First-principles data

WC run on Ca₄AsSeSCl (space group I4̄m2, no. 119) finished: V/N = 24.4 Å3/atom
PET-OMAD-S+D3(BJ) (machine-learned potential) run on macedonite (lead titanate) (remark: doubtful: it relaxed to a cell whose proportions differ from the given one's by over 8%) finished: V/N = 12.1 Å3/atom; vs lab value: volume 12.68 Å³/atom (298 K, diffraction)